Simulation summary

Fe₂InSi (space group #123); GGA-PBEsol; average volume per atom: 12.6 A^3/atom
Xe (space group P63/mmc), at 1.5 GPa; rVV10; average volume per atom: 46.7 A^3/atom
Pb₂Bi₂S₅ (space group #164); rev-vdW-DF2; average volume per atom: 25.7 A^3/atom
Nb8Mn (space group I4/mmm); GGA-PBEsol; average volume per atom: 16.7 A^3/atom
Ni7Ag2 (space group P-62m); EAM (force field); average volume per atom: 12.9 A^3/atom
Ta5Pb (space group Cmmm); r²SCAN; average volume per atom: 18.8 A^3/atom
BeSe (space group P63/mmc), at 2 GPa; r²SCAN; average volume per atom: 14.5 A^3/atom
ZrNb₃Si₂ (space group #42); SevenNet-l3i5 (machine-learned potential); average volume per atom: 17.2 A^3/atom
Y3Pd2Sn7 (space group R-3m); GGA-PBEsol; average volume per atom: 24.1 A^3/atom
bronze-phase titanium dioxide; PET-MAD-S 1.6 (machine-learned potential); average volume per atom: 11.9 A^3/atom; vs experimental value: TiO2 (P42/mnm): volume 10.41 Å³/atom (diffraction)
Fe₇Pt (space group #47); r²SCAN; average volume per atom: 12.4 A^3/atom
Nb₃W₆Ta₂Mo (space group #71), P = 4.5 GPa; GGA-PBEsol; average volume per atom: 16.0 A^3/atom
Mg₄LaAl₃ (space group #123), (100) biaxial strain, ε = -1%; TM; average volume per atom: 23.1 A^3/atom
CoAg₂Cu₂ (space group #139), (001) biaxial strain, ε = +1%; DFT-LDA; average volume per atom: 12.8 A^3/atom
CO₂ (carbon dioxide) (space group #64), P = 4 GPa; r2SCAN+D4; average volume per atom: 11.3 A^3/atom; vs experimental value: CO2 (Pa-3) at ambient pressure: volume 14.82 Å³/atom (150 K, diffraction)
Co7Au (space group Fm-3m); BEEF-vdW; average volume per atom: 12.0 A^3/atom
AuNi₄In (space group #65); r2SCAN+rVV10; average volume per atom: 12.9 A^3/atom
TiRhCu2 (space group I4/mmm), -1.5% uniaxial strain along [100]; r²SCAN; average volume per atom: 13.0 A^3/atom
Hg₈Ge (space group #139); r²SCAN; average volume per atom: 24.7 A^3/atom
L21 FeCo₂Ga, (001) biaxial strain, ε = -0.8%; PET-OMat-S (machine-learned potential); average volume per atom: 11.6 A^3/atom; vs experimental value: unstrained FeCo2Ga (Fm-3m): volume 11.80 Å³/atom (diffraction)
CaN6 (space group Fddd), -2.4% biaxial strain in the (100) plane; r²SCAN; average volume per atom: 12.8 A^3/atom
Ta₃Ni₄Cu (space group #47); GGA-PBEsol; average volume per atom: 13.2 A^3/atom
VMnAl₂ (space group #123), (001) biaxial strain, ε = -3%; DFT-LDA; average volume per atom: 12.8 A^3/atom
KMgBiI₆ (space group #149), (0001) biaxial strain, ε = +1.5%; PET-OMAD-S (machine-learned potential); average volume per atom: 43.2 A^3/atom